DFT results

We ran vdW-DF3-opt2 on wurtzite BP in P63mc (+1.6% uniaxial strain along [11-20], other dimensions held) and found that its strain energy is 3.637 meV/atom and its uniaxial tensile stress (negative in compression) is 6.184 GPa.
When intermetallic MgZrAuAg in F-43m is calculated with DFT (PBEsol) (remark: without LO-TO splitting), the highest optical phonon frequency at Γ is 241 1/cm.
We ran vdW-DF-cx on intermetallic PdAl2 in Fm-3m and found that its calculated energy gap is 0.0 eV.
Experimentally, unstrained MoS2 (R3m) has a volume of 17.73 Å³/atom (diffraction). When 3R-MoS2 (ε_[1-100] = -1%, uniaxial) is calculated with GFN1-xTB (tight binding) (remark: doubtful: it relaxed to a cell whose proportions differ from the given one's by over 8%), the mean atomic volume is 18 Å³/atom.
We ran DFT (PBEsol) on SrCo2Ga2 in I4/mmm and found that its heat of formation is -0.2 eV/atom.
We ran vdW-DF-cx on LiGaSSe in R3m (remark: doubtful: it includes the strain energy of another functional's geometry) and found that its heat of formation is -0.7 eV/atom.
We ran PET-MAD-S 1.6 (machine-learned potential) on Al8NP7 in P-4m2 and found that its lowest Γ-point phonon frequency excluding acoustic modes (imaginary reported as negative) is 136.1 1/cm, its mean phonon thermal conductivity κph at a temperature of 300 K is 58.39 W/(m·K), its κL perpendicular to c at 300 K is 58.84 W/(m·K), its c-axis κ_lat at 300 K is 57.50 W/(m·K) and its mean phonon thermal conductivity κph at 300 K, excluding phonon-isotope scattering is 58.39 W/(m·K).
We ran r2SCAN meta-GGA on In3AlAs2Sb2 in Pmm2 and found that its mean atomic volume is 30 Å³/atom.
We ran PET-OMat-S (machine-learned potential) on AuInTe4 in C2/m (+3% biaxial strain in the (001) plane) (remark: doubtful: the cell's symmetry or starting geometry may have kept it from a lower structure) and found that its lowest Γ-point phonon frequency excluding acoustic modes (imaginary reported as negative) is -55.64 1/cm.
We ran r2SCAN meta-GGA on TaAu3 in P4/mmm and found that its DOS near EF (about ±0.2 eV) is 0.514 states/eV per atom, its avg. Fermi velocity vF is 6.795 10⁵ m/s, its Drude plasma energy ħω_p averaged over directions is 6.531 eV, its ħω_p,ab is 7.112 eV, its ħω_p,c is 5.176 eV and its bulk resistivity × MFP, directional mean is 9.048 10⁻¹⁶ Ω m².
We ran optB88-vdW+U on ScCoSi (scandium cobalt silicide) in P4/nmm and found that its mean atomic volume is 15 Å³/atom.
We ran r2SCAN meta-GGA on intermetallic LaAu2Zn3 in P6/mmm (lattice fixed to that of LaRh2Zn3) and found that its ρλ along the c-axis is 7.910 10⁻¹⁶ Ω m².